First-principles data

TaAs [#109]
functional: optB88-vdW
mean atomic volume: 17.8 A^3/atom

HfZr<sub>3</sub>Se<sub>8</sub> [#38]
functional: PBE0@PBE
computed smallest direct gap: 2.003 eV

ZnSn<sub>7</sub>O<sub>8</sub> [#107]
functional: MACE-MPA-0+D3(BJ) (machine-learned potential)
remark: without LO-TO splitting
highest Γ-point phonon frequency: 457 cm^-1

α-PbO2-type GeO<sub>2</sub> [#60]
functional: MACE-MPA-0 (machine-learned potential)
mean atomic volume: 9.6 A^3/atom
lab value: GeO2 (P42/mnm): volume = 9.22 Å³/atom (diffraction)

Ni<sub>2</sub>GeSi [#11], (001)-plane biaxial strain: +1%
functional: MACE-MPA-0 (machine-learned potential)
mean atomic volume: 13.0 A^3/atom

TaP [#109], under uniaxial strain of -1.5% in the [100] direction
functional: DFT-PBEsol
remark: without LO-TO splitting
highest Γ-point phonon frequency: 411 cm^-1
lab value: unstrained TaP (I41md): highest zone-centre phonon = 411 cm⁻¹ (single crystal, Raman at room temperature)

HfTiCr<sub>2</sub>N<sub>4</sub> [#10]
functional: DFT-PBEsol
mean atomic volume: 9.4 A^3/atom

BaPbZr<sub>2</sub>O<sub>6</sub> [#25]
functional: DFT (LDA)
computed band gap: 3.29 eV

TiSi [#65], (001)-plane biaxial strain: +1.5%
functional: DFT (LDA)
maximum first-shell Si–neighbour separation r<sub>max</sub>: 2.785 Å
out-of-plane strain ε<sub>⊥</sub> for the (001) orientation: -1.325 %

PbCdTe<sub>2</sub> [#166]
functional: DFT-PBEsol
mean atomic volume: 30.1 A^3/atom

TaNbO<sub>5</sub> [#63], at a pressure of 8 GPa
functional: DFT-PBE
mean atomic volume: 16.3 A^3/atom

NbMo7N8 [P3m1]
functional: DFT-PBE
mean atomic volume: 10.2 A^3/atom

LaTiO<sub>2</sub>Se [#123]
functional: vdW-DF-C09
remark: doubtful: it includes the strain energy of another functional's geometry
ΔE<sub>f</sub>: -2.54 eV/atom

Ba2NbSnO6 [P4/mmm]
functional: SevenNet-l3i5 (machine-learned potential)
G<sub>H</sub>: 72.73 GPa
Hill-averaged Young's modulus: 179.9 GPa
elastic stiffness coefficient c<sub>11</sub>: 211.3 GPa
elastic stiffness coefficient c<sub>12</sub>: 71.34 GPa
elastic stiffness coefficient c<sub>13</sub>: 54.25 GPa
elastic stiffness coefficient c<sub>33</sub>: 242.6 GPa

Zn<sub>8</sub>S<sub>5</sub>Se<sub>3</sub> [#156], under uniaxial strain of +1% in the [1-100] direction
functional: DFT (LDA)
computed smallest direct gap: 1.204 eV

In<sub>3</sub>P<sub>2</sub>As [#8], Cm ordering, 50% unlike pairs
functional: PBEsol+D3
mean atomic volume: 26.3 A^3/atom

HfGeSi<sub>4</sub>O<sub>12</sub> [#5], at a pressure of 9 GPa
functional: PET-OMAD-S+D3(BJ) (machine-learned potential)
mean atomic volume: 10.4 A^3/atom

MgGeN2 [P3m1], +1.5% uniaxial strain along [0001]
functional: GW (G₀W₀@PBE)
computed band gap: 1.31 eV
lab value: MgGeN2 (Pna21): band gap = 4.28 eV (film, optical transmittance)

Li<sub>2</sub>FeNiO<sub>4</sub> [#119], (110)-plane biaxial strain: +0.8%
functional: DFT-PBEsol
total magnetic moment per atom: 0.43 μB per atom

YCo<sub>3</sub> [#166], (0001)-plane biaxial strain: -1.6%
functional: DFT-PBEsol
total magnetic moment per atom: 0.78 μB per atom
lab value: unstrained YCo3 (R-3m): saturation moment per atom = 0.38 μB (crystalline, average Co moment)

CdMgZn<sub>2</sub>Te<sub>4</sub> [#25], +4.5% [010] uniaxial strain, lateral dimensions fixed
functional: PBE+D3(BJ)
strain energy E<sub>s</sub>: 13.37 meV per atom
σ (uniaxial, tension positive): 2.815 GPa

InAsS2 [P-6m2]
functional: DFT-PBEsol
mean atomic volume: 21.8 A^3/atom

rhombohedral YOF [R-3m], -2.4% biaxial strain in the (0001) plane
functional: DFT-PBE
conduction-band effective mass: 1.31 m₀

BaSb2Te4, sheet, on the lattice of PbSb2Te4
functional: DFT-PBEsol
E<sub>vac</sub> − E<sub>CBM</sub>: 4.36 eV